Simulation summary

With PBEsol, we obtain for ordered CuAlSe0.5S0.5Te [C2, No. 5] (remark: doubtful) an orientationally averaged electronic relative permittivity ε_r,∞ of 9.181 and a n_∞ (orientational average) of 3.030.
Calculations on CsAgF5 [C2/m, No. 12] (constrained to the FrAgF5 lattice) with PBEsol yield a near-Fermi-level density of states (DOS, window half-width ≈ 0.2 eV) of 0.074 states/eV per atom.
With mBEEF, we obtain for GaCu3 [Pm-3m, No. 221] an average volume per atom of 12.2 Å³/atom.
With rVV10, we obtain for h-boron nitride (+1.5% strain along [1-100], no Poisson relaxation) (remark: without LO-TO splitting) an ω_max(Γ) of 1294 cm-1. In experiments on unstrained BN (hexagonal, AA' stacking, P63/mmc), the highest zone-centre phonon is 1366 cm⁻¹ (Raman spectroscopy).
Calculations on ordered AlSb0.5As0.5 [P-4m2, No. 115] (2/2 superlattice) with PET-OMat-S (machine-learned potential) yield an average volume per atom of 26.7 Å³/atom.
Calculations on ScZrIn [I4mm] with HSE06 yield a near-Fermi-level density of states (DOS, window half-width ≈ 0.2 eV) of 0.491 states/eV per atom and a mean carrier speed at the Fermi energy of 4.706 10⁵ m/s.
Calculations on Pd6Ge2Si [P-62m, No. 189] with MACE-MPA-0 (machine-learned potential) (remark: without LO-TO splitting) yield an ω_max(Γ) of 337 cm-1.
With LDA, we obtain for tetrafluoroethylene (C2F4) [P2_1/c, No. 14] (pressurized to 4 GPa) (remark: without LO-TO splitting) an ω_max(Γ) of 1916 cm-1.